Calculated properties

Q: What does r2SCAN+D3(BJ)-ATM give for orthorhombic ordered MoPdGe₀.₅Si₀.₅ (space group Pmc2₁)?
A: The calculated band gap is 0.0 eV.

Q: What does HSE06+D3 give for alpha-KrF₂ (under an applied pressure of 0.5 GPa)?
A: The calculated band gap is 5.4 eV.

Task: estimate the HSE06 result for monoclinic TaAs₂ (space group C2/m) (+2% equibiaxial strain in (001), other strain components zero).
Answer: calculated band gap 0.0 eV

Task: estimate the DD-RSH-CAM result for triclinic C₂H₁₈CdN₂O₁₂S₂ (space group P-1) ((001) plane strained biaxially by -0.8%).
Answer: calculated band gap 10.0 eV

Q: What does PBEsol+DMFT give for trigonal Rh₂SrO₆ (space group P-31m)?
A: The calculated band gap is 0.0 eV.

Task: estimate the HSE06+D3 result for CS2 (space group P42/mnm).
Answer: calculated band gap 4.1 eV

Q: What does HSE12s give for Ni9AuSn2 (space group P-3m1)?
A: The calculated band gap is 0.0 eV.

Task: estimate the PBEsol result for rhombohedral Al₈Y₃Ca (space group R3m) ((0001) plane strained biaxially by -3%).
Answer: calculated band gap 0.0 eV

Q: What does r2SCAN0 give for trigonal Sn₂FeC₆P₆ (space group P-31m)?
A: The calculated band gap is 2.0 eV.

Task: estimate the PBE0 result for monoclinic Y₂OS₂ (space group P2₁/c).
Answer: calculated band gap 4.3 eV

Task: estimate the LAK result for Ca3Hf2S7 (space group I4/mmm).
Answer: calculated band gap 0.9 eV

Task: estimate the HSE06+D3 result for monoclinic CCl₃F₃Si (space group C2/m).
Answer: calculated band gap 7.9 eV

Q: What does LAK give for trigonal CNb₂ (space group P-3m1)?
A: The calculated band gap is 0.0 eV.
Experiment gives NbC0.5 (alloy, orthorhombic) a band gap of 0 eV (a metal, no gap).

Task: estimate the rev-vdW-DF2 result for orthorhombic CrVB₂ (space group Amm2) ((001) plane strained biaxially by +2.25%).
Answer: calculated band gap 0.0 eV

Q: What does WC give for orthorhombic Pd₅Ni₅Nb₂ (space group Pmmm)?
A: The calculated band gap is 0.0 eV.

Task: estimate the B3PW91 result for β-InSe (space group P6₃/mmc).
Answer: calculated band gap 1.6 eV
When InSe (P63/mmc) is measured, the band gap is 1.34 eV (single crystal, 17 K, optical absorption edge).

Q: What does HSE06 give for triclinic Sc₂BaS₄O₁₂ (space group P-1)?
A: The calculated band gap is 5.2 eV.

Q: What does PBEsol give for FePd3 (space group Pmmn) (spins 90° spiral)?
A: The calculated band gap is 0.0 eV.
In the lab, FePd3 (Pm-3m) shows a band gap of 0 eV (a metal, no gap).

Q: What does r²SCAN give for rhombohedral Al₆GaSb₄As₃ (space group R3m) ((0001) plane strained biaxially by +3%)?
A: The calculated band gap is 0.5 eV.

Q: What does M06-HF give for monoclinic C₆H₆N₂O₄S (space group Cc) (under an applied pressure of 4.5 GPa)?
A: The calculated band gap is 9.0 eV.

Task: estimate the HSE06 result for CoPt3 (space group I4/mmm).
Answer: calculated band gap 0.0 eV

Q: What does HSE06+D3 give for O1-NiO₂ (space group P-3m1) (-1.6% uniaxial strain parallel to [1-100])?
A: The calculated band gap is 2.7 eV.

Task: estimate the HISS result for monoclinic Al₅Cu₄Rh (space group C2/m) ((010) plane strained biaxially by +4.5%).
Answer: calculated band gap 0.0 eV

Q: What does r²SCAN give for monoclinic Mo₂Ta₂ZrC₅ (space group C2/m) ((100) plane strained biaxially by +3%)?
A: The calculated band gap is 0.0 eV.

Q: What does PBEsol give for NbGe2 (space group I4/mmm) (+0.75% biaxial strain in the (001) plane)?
A: The calculated band gap is 0.0 eV.
When unstrained NbGe2 (phase not stated) is measured, the band gap is 0 eV (metallic, no gap).

Q: What does PBEsol give for Fe2TeSeS2 (space group Pm) (+3% biaxial strain in the (100) plane)?
A: The calculated band gap is 0.2 eV.

Task: estimate the HSE12s result for orthorhombic CH₄P₂Se (space group P2₁2₁2) (under an applied pressure of 0.5 GPa).
Answer: calculated band gap 1.6 eV

Task: estimate the HSE06 result for cubic Mg₃Tm (space group Pm-3m) (using the TmIn₃ cell parameters).
Answer: calculated band gap 0.0 eV

Q: What does LDA give for rhombohedral PbZrSr₂O₆ (space group R3)?
A: The calculated band gap is 2.6 eV.

Task: estimate the HSE06 result for Hf3NbAl12 (space group Im-3m) (on the lattice of Ti3NbAl12).
Answer: calculated band gap 0.0 eV

Q: What does HSE06 give for monoclinic Cu₃AsSe₄ (space group Pc)?
A: The calculated band gap is 0.0 eV.
Experiment gives Cu3AsSe4 (I-42m) a band gap of 0.88 eV (298 K).

Task: estimate the M05-2X result for trigonal RhNiTlCl₆ (space group P-31m).
Answer: calculated band gap 3.8 eV